* CaH₆LuNa (space group P6̄), ε_biax = -1.5% in the (0001) plane, all other strains zero: HSE06+BSE (remark: doubtful) E_b (lowest direct exciton) 0.484 eV, optical gap (lowest bright exciton) 4.266 eV, index of refraction at 589 nm (excitons included) 2.349
* HKSn (space group Ama2): DFT-HSE06 first-shell Sn bond distance (max.) 1.803 Å
* HfPtS₆Zr (space group P3m1): rVV10 average volume per atom 21.7 Å^3/atom
* Al₂NP (space group Pmc2₁), biaxially strained by -1% in the (010) plane: DFT-r2SCAN (remark: without LO-TO splitting) highest optical phonon frequency at Γ 686 cm-1
* NiO₂Pd (space group R3̄m), biaxially strained by +0.5% in the (0001) plane: DFT-PBEsol average volume per atom 10.5 Å^3/atom
* r-BN (space group R3m): r2SCAN+rVV10 average volume per atom 8.7 Å^3/atom [measured: BN (F-43m): volume = 5.91 Å³/atom (diffraction)]
* Tl3AsSe3 (space group R3m), at 0.5 GPa: DFT-HSE06 average volume per atom 29.9 Å^3/atom [measured: Tl3AsSe3 (R3m) at ambient pressure: volume = 28.50 Å³/atom (diffraction)]
* GaN₂SiV₄ (space group P6̄m2): TM calculated band gap 0.00 eV
* Au₂CaMg (space group P4/mmm): AM05 average DOS within approximately ±0.2 eV of the Fermi level 0.398 states/eV per atom, average electron speed at the Fermi level 8.136 10⁵ m/s
* Ag₂HgI₄ (space group P4̄2m): DFT-PBEsol average volume per atom 36.2 Å^3/atom [measured: volume = 36.41 Å³/atom (diffraction)]
* Co₂Ta₃W (space group Fmm2), biaxially strained by -1.5% in the (001) plane: DFT-HSE06 average DOS within approximately ±0.2 eV of the Fermi level 0.626 states/eV per atom, total energy per atom referenced to zero strain 6.687 meV per atom, average in-plane stress (tensile positive) -4.919 GPa
* vacancy-ordered double perovskite Cl₆Rb₂Sn, +2% [001] uniaxial strain: TASK calculated band gap 3.78 eV [measured: unstrained Cl6Rb2Sn (Fm-3m): optical gap = 4.42 eV (powder, diffuse reflectance)]